Within PBE, GdPt2AgZn2 [Imm2] (-1.2% biaxial strain in the (001) plane) is found to have a longest Zn–X distance (X = first-shell neighbor) of 3.209 Å and an out-of-plane strain normal to (001) of 1.206 %. Within PBEsol, triclinic Hf3ZrO8 [P1] (+3% shear deformation between [010] and [001]) is found to have an electron effective mass of 1.36 m_0. When AlP (F-43m) is measured, the Debye temperature is 687 K (300 K). hexagonal AlP [P-6m2] was studied in SevenNet-l3i5 (machine-learned potential), where its Debye temperature from elastic constants equals 451.2 K. Within PET-OMat-S (machine-learned potential), orthorhombic GeSi3O8 [Immm] (+2.25% shear deformation between [010] and [100]) is found to have a strain energy of 2.890 meV per atom and a shear component of the stress tensor of 4.846 GPa. In the lab, TiO2 (Pbcn) shows a = 4.531, b = 5.501, c = 4.906 Å (powder, on the paper's own axes). In the lab, unstrained TiO2 (srilankite, Pbcn) shows a density of 4.37 g/cm³. Within PBEsol, TiO2-II [Pbcn] (+1% uniaxial strain along [001]) is found to have a cell length a of 4.519 Å, a unit cell dimension b of 5.482 Å, a unit-cell parameter c of 4.928 Å, a mass per unit volume of 4.346 g/cm3, a mean distance to the closest neighbouring atom of 1.870 Å and a d_min(Ti–first shell) of 1.870 Å. Within PBEsol, monoclinic HfZrO4 [Pc] (+2.4% strain along the [010] axis, no transverse cell relaxation) is found to have a mh* (harmonic average over directions) of 2.062 m_0, a strain energy of 6.946 meV per atom and a stress along the uniaxial loading direction (positive for tension) of 8.305 GPa. cubic Mn3RhN [Pm-3m] ((001) biaxial strain, ε = +1.2%) was studied in PBEsol (remark: doubtful), where its atomic volume equals 10.4 Å³ per atom. rhombohedral Si5Ge4Sn [R3m] ((0001) biaxial strain, ε = -1.6%) was studied in PBE, where its cell length a equals 3.954 Å, its unit-cell parameter c equals 49.84 Å, its mass per unit volume equals 4.057 g/cm3, its mean distance to the closest neighbouring atom equals 2.420 Å, its d_min(Si–first shell) equals 2.365 Å and its longest Si–X distance (X = first-shell neighbor) equals 2.427 Å. Within RPBE, trigonal Ga2Cu [P-3m1] (remark: doubtful: it includes the strain energy of another functional's geometry) is found to have a formation enthalpy of -0.01 eV/atom. Within PBEsol, NaCl-type SnAs (+2.4% shear deformation between [110] and [001]) (remark: doubtful: the k-mesh, or the interpolation on it, may be too coarse) is found to have a strain energy of 0.900 meV per atom and a shear component of the stress tensor of 0.604 GPa. monoclinic Pt3NiGeSi3 [Pm] ([001] axis strained uniaxially by +1%) was studied in LDA, where its mean density of states in a window of roughly ±0.2 eV centred on EF equals 0.298 states/eV per atom. In the lab, LaAlO3 (Pm-3m) shows a volume of 11.11 Å³/atom (diffraction). trigonal LaAlO3 [P3m1] was studied in r²SCAN+rVV10, where its atomic volume equals 13.2 Å³ per atom. Within PBEsol, cubic Ag2O [Pn-3m] (remark: doubtful) is found to have an elastic stiffness constant C11 of 86.45 GPa, an elastic stiffness constant C12 of 87.07 GPa and an elastic stiffness constant C44 of -4.22 GPa. Within PET-OMat-S (machine-learned potential), hexagonal PtNiSi [P6_3/mmc] (remark: without LO-TO splitting) is found to have a highest Γ-point phonon frequency of 369 1/cm. Within PBEsol, rhombohedral MgCdSSe [R3m] ([0001] axis strained uniaxially by +2.4%) is found to have an atomic volume of 25.6 Å³ per atom. In experiments on Mn (A12, I-43m), the transverse speed of sound is 3280 m/s. In experiments on Mn (I-43m), the longitudinal speed of sound is 5.56 km/s (298 K) and the Debye temperature is 410 K (low-temperature value). cubic Mn [Fm-3m] was studied in SevenNet-0 (machine-learned potential), where its longitudinal wave velocity of the polycrystalline aggregate equals 6.085 km s⁻¹, its transverse wave speed cT in a polycrystalline solid equals 2.300 km s⁻¹ and its Debye temperature from elastic constants equals 351.5 K.